Simulation summary

Formula	Space group	Case	experiment	Functional	Remark	Result
Si<sub>2</sub>SbAsTe<sub>5</sub>	P3m1, no. 156	-	-	optB88-vdW	-	heat of formation 0.05 eV/atom
HfZrGeTiO<sub>8</sub>	I-4, no. 82	-	-	DFT-PBE	-	hole effective mass m<sub>h</sub>* harmonically averaged over directions 2.127 m_e
HfWC<sub>2</sub>	R-3m, no. 166	-	-	WC	-	electronic density of states near the Fermi level (within about 0.2 eV) 0.279 states/eV per atom; mean Fermi speed 6.149 10⁵ m/s
Ni4AlAs3	P-6m2	-	-	DFT-PBEsol	-	calculated energy band gap 0.00 eV
Ti<sub>2</sub>CN	P4/mmm, no. 123	at 2 GPa	-	DFT-PBEsol	-	softest optical mode frequency at q = 0 (negative if unstable) 299.4 1/cm
CoZrP2	P4/nmm	-	-	DFT-PBE	-	heat of formation -0.98 eV/atom
PbGe<sub>2</sub>Si<sub>3</sub>N<sub>8</sub>	Pm, no. 6	-	-	r²SCAN0	-	calculated energy band gap 3.53 eV
IrPdNi₂Ge₄	Pm	-	-	DFT-PBE	-	calculated energy band gap 0.00 eV
CoAl<sub>3</sub>	Pm-3m, no. 221	+1.5% uniaxial strain along [111]	-	MEAM (force field)	-	softest optical mode frequency at q = 0 (negative if unstable) 178.3 1/cm
Sn3SiO8	R-3	-3% biaxial strain in the (10-10) plane	-	rigid-ion Morse (force field)	-	V/N 9.9 Å^3/atom
RuNiAl<sub>4</sub>	R-3m, no. 166	+3% biaxial strain in the (10-10) plane	-	DFT-PBE	-	electronic density of states near the Fermi level (within about 0.2 eV) 0.543 states/eV per atom
Fe<sub>2</sub>CoPt	R3m, no. 160	-	-	EAM (force field)	-	elastic stiffness constant C<sub>44</sub> 42.19 GPa; Poisson's ratio from the Hill-averaged bulk and shear moduli 0.369; longitudinal acoustic velocity (polycrystalline average) 4.145 km/s; polycrystalline transverse sound velocity 1.887 km/s; θ<sub>D</sub>^el 275.1 K
Ba<sub>3</sub>ZrNb<sub>2</sub>O<sub>9</sub>	P-3m1, no. 164	-	-	MACE-MPA-0 (machine-learned potential)	-	bulk elastic modulus 150 GPa
Ga<sub>4</sub>NPAs<sub>2</sub>	I-4, no. 82	-	-	DFT-PBEsol	-	heat of formation -0.30 eV/atom
FeSi-type OsSi	P213	-	volume 13.22 Å³/atom (diffraction)	DFT-PBEsol	-	V/N 13.4 Å^3/atom
Al<sub>4</sub>PN<sub>3</sub>	P-43m, no. 215	-	-	PBE+D3(BJ)	doubtful	G<sub>Hill</sub> 76.98 GPa; Hill-averaged Young's modulus 197.7 GPa; elastic stiffness constant C<sub>11</sub> 219.5 GPa; elastic stiffness constant C<sub>12</sub> 118.9 GPa; elastic stiffness constant C<sub>44</sub> 102.4 GPa; Poisson's ratio from the Hill-averaged bulk and shear moduli 0.284
beta-quartz SiO<sub>2</sub>	-	-	SiO2 (P42/mnm): optical gap 8.75 eV (single crystal, 290 K, optical absorption threshold)	optB88-vdW	-	calculated direct band gap 5.527 eV
Cd<sub>3</sub>B<sub>2</sub>Ge<sub>3</sub>C<sub>2</sub>	P-6m2, no. 187	-	-	DFT-PBEsol	-	heat of formation 0.89 eV/atom
Ag<sub>2</sub>CdFeF<sub>7</sub>	Imma, no. 74	-	-	PBE+U	-	maximum atom-resolved spin moment 4.420 Bohr magnetons
SiGe	Pm, no. 6	-3% uniaxial strain along [001], other dimensions held	Si0.5Ge0.5 (diamond-type random alloy, Fd-3m): highest zone-centre phonon 490 cm⁻¹ (film, 300 K, Raman scattering)	GFN1-xTB (tight binding)	without LO-TO splitting	ω<sub>max</sub>(Γ) 457 1/cm
SiZr<sub>3</sub>O<sub>8</sub>	Pmm2, no. 25	-	-	SevenNet-0 (machine-learned potential)	-	V/N 11.5 Å^3/atom
Ru<sub>5</sub>Cu<sub>2</sub>Al<sub>3</sub>	P2/m, no. 10	-	-	DFT-PBEsol	-	V/N 12.9 Å^3/atom
α-Zn<sub>3</sub>P<sub>2</sub>	-	+3% biaxial strain in the (100) plane	unstrained Zn3P2 (tetragonal, P42/nmc): band gap 1.5 eV (direct)	DFT-r2SCAN	-	calculated energy band gap 0.47 eV
Ga<sub>7</sub>N<sub>2</sub>P<sub>3</sub>As<sub>2</sub>	Cm, no. 8	-	-	PBEsol0	-	calculated energy band gap 1.93 eV
MnCoPt<sub>3</sub>Ni<sub>3</sub>	P-4m2, no. 115	-1.5% biaxial strain in the (001) plane	-	DFT-r2SCAN	-	net spin moment 0.18 μB per atom
Al<sub>5</sub>In<sub>3</sub>P<sub>2</sub>As<sub>2</sub>Sb<sub>4</sub>	Cm, no. 8	-	-	DFT-PBE	-	heat of formation -0.25 eV/atom
YAl<sub>2</sub>Cu<sub>3</sub>O<sub>6</sub>	C2/m, no. 12	-	-	PBE+U	-	effective mass of electrons 0.56 m_e
SrScGaO4	I4mm	-	-	DFT-PBE	-	heat of formation -2.50 eV/atom
HfWNi<sub>2</sub>	Pmmm, no. 47	-	-	DFT-PBE	-	V/N 14.6 Å^3/atom
BaMn<sub>2</sub>SbBi	P3m1, no. 156	-	-	MACE-MPA-0 (machine-learned potential)	-	elastic stiffness constant C<sub>44</sub> 12.08 GPa
zinc-blende ZnS	F-43m, no. 216	+1% biaxial strain in the (111) plane	-	DFT-PBEsol	-	strain-induced change in total energy 1.797 meV atom⁻¹; mean in-plane stress σ<sub>∥</sub> (positive = tensile) 1.558 GPa
NbZrV<sub>2</sub>Si<sub>4</sub>	Pmm2, no. 25	-	-	TPSS	doubtful: it includes the strain energy of another functional's geometry	heat of formation -0.38 eV/atom